Computed values

[DFT (PBE)] PtZnAl4 (100) surface (I422), 12.3 Å film (remark: doubtful): density of electronic states g(E) within roughly 0.2 eV on either side of the Fermi level = 0.428 states/eV per atom
[DFT (PBE)] IrPtSi2 (P21/m): mean atomic volume = 14.9 Å^3/atom
[SevenNet-0 (machine-learned potential)] SnSi5 (I-4m2), neutral missing tin atom (VSn), 30-atom cell, Si-rich: formation energy = 2.03 eV
[PBE+rVV10L] corundum-type diindium trioxide: computed minimum direct energy gap = 0.988 eV; vs expt.: In2O3 (Ia-3): band gap = 2.89 eV
[HSE06 hybrid DFT] β-zirconium chloronitride, freestanding sheet, 1 layer: computed minimum direct energy gap = 3.215 eV; vs expt.: bulk ZrNCl (R-3m): smallest direct gap = 3.4 eV (at an unstated temperature, by optical absorption)
[DFT (PBEsol)] CdSnS3 (11-20) surface (R-3), 13.2 Å film: IP = 6.35 eV
[DFT (PBE)] Al2CS (R3m), under -2% of biaxial strain in the (0001) plane (on the ordered crystal's own axes): computed largest gap near E_F = 0.775 eV, computed E_LUMO − E_HOMO = 0.775 eV
[BLYP] LiGeNbO5 (Pnma), neutral lithium on the niobium site (LiNb), 32-atom cell: total spin magnetic moment of the cell = 4 μB, largest local magnetic moment (spin contribution) = 1.298 μB
[DFT (PBEsol)] HfSnO4, (010)-oriented film, about 10 Å thick ({110} on the underlying tetragonal axes), with S for the outermost O: vacuum work function = 5.37 eV
[DFT (PBEsol)] Cu2ZrWO6 (R-3): mean atomic volume = 11.1 Å^3/atom
[DFT-LDA] C49 hafnium digermanide: mean atomic volume = 17.0 Å^3/atom; vs expt.: volume = 18.03 Å³/atom (diffraction)
[r2SCAN+rVV10] boron nitride (P-6m2), freestanding sheet, 2 layers: energy of cleavage = 0.39 J/m^2
[PBE+D3(BJ)] ordered GaTe0.5Se0.5 (R3m): cell length a = 3.938 Å, cell parameter along the c axis = 24.30 Å, theoretical density = 5.280 g/cm3, average nearest-neighbor distance = 2.512 Å, mean layer spacing = 8.101 Å
[DFT (PBE)] ScCuSi (P-62m): ΔE_f = -0.67 eV/atom
[DFT (PBE)] Ti2CN (R-3m), neutral missing nitrogen atom (VN), 28-atom cell: density of electronic states g(E) within roughly 0.4 eV on either side of the Fermi level = 0.303 states/eV per atom
[DFT-LDA] magnesium germanium nitride (11-20) surface (R3m), 4.8 Å film (remark: doubtful: it includes the strain energy of another functional's geometry): surface energy = 1.61 J/m^2